Computed values

tetragonal VCo3Al2 (space group No. 123), uniaxial strain ε = -2.4% along [001] | GGA-PBEsol (remark: without LO-TO splitting) | ω_max(Γ): 386 cm^-1
L12 TiPd3, uniaxial strain ε = -1.5% along [111] | CHGNet 0.3.0 (machine-learned potential) | cell volume per atom: 15.1 Å³ per atom [observed: unstrained TiPd3 (Pm-3m): volume = 13.94 Å³/atom (diffraction)]